First-principles data

compound  space group  method  r2SCAN electron-phonon coupling strength  experiment
cubic In3La  No. 221  linear response in r2SCAN  0.58  electron–phonon coupling constant 0.44 (by McMillan's formula, from Tc and heat capacity)
ThB6  Pm-3m  linear response in r2SCAN  0.35  -
orthorhombic BNNb2  No. 63  linear response in r2SCAN  0.58  -
tetragonal CoLaSi3  No. 107  linear response in r2SCAN  0.39  -
hexagonal PdYZn  No. 189  linear response in r2SCAN  0.68  -
Pr2Cu2Ge3  Cmcm  linear response in r2SCAN  0.25  -
rhombohedral InSnTe2  No. 166  linear response in r2SCAN  0.98  Sn0.5In0.5Te (alloy, Fm-3m): electron–phonon coupling constant 0.7542 (doped, by McMillan's formula, McMillan formula from Tc and calorimetric Debye temperature)
InNTi2 MAX phase  -  linear response in r2SCAN  0.44  -
monoclinic C5Zr6  No. 12  linear response in r2SCAN  0.27  -
tetragonal AgGaPd2  No. 123  linear response in r2SCAN  0.20  -
L21 AlNi2Ta  -  linear response in r2SCAN  0.86  -
CNb2Sn MAX phase  -  linear response in r2SCAN  0.47  -